Simulation summary

According to rev-vdW-DF2, K₂CrO₄ (#62) has a cell volume per atom of 16.6 Å³ per atom. Experiment gives it a volume of 16.84 Å³/atom (diffraction).

According to OFR2, rhombohedral Bi2Te3 (R-3m) (remark: without LO-TO splitting) has a highest phonon wavenumber at q = 0 (without LO–TO splitting) of 144 cm-1. Measurements on it find a highest zone-centre phonon of 133 cm⁻¹ (rhombohedral, 300 K, Raman).

At the HSEsol level, BaZnOS (#63) shows a computed VBM–CBM gap of 3.23 eV. Experiment gives it a band gap of 3.9 eV (powder, diffuse reflectance).

At the G0W0@PBE level, Pd(IO₃)₂ (#61) (lattice parameters and atomic positions from r2SCAN+rVV10) shows a computed minimum direct energy gap of 2.55 eV.

At the revPBE+D3 level, α-Mg₃Bi₂ shows a lattice parameter a of 4.592 Å and a lattice constant c of 7.263 Å. Experiment gives it a = 4.64, c = 7.4 Å.

At the r2SCAN+rVV10 level, monoclinic WO₂ shows a formation energy per atom of -2.14 eV/atom. When WO2 (P21/c) is measured, the formation enthalpy is -570 kJ/mol (298 K).

At the GGA-PBEsol level, h-LuMnO₃ (#185) shows an effective isotropic shear modulus μ of 76.3 GPa, an aggregate Young's modulus of 200 GPa, a polycrystalline Poisson's ratio ν of 0.308, an elastic stiffness constant C11 of 233 GPa, an elastic stiffness constant C12 of 120 GPa and an elastic stiffness constant C13 of 132 GPa.

According to GGA-PBE, EuAuSb (#194) has a formation energy per atom of -0.87 eV/atom.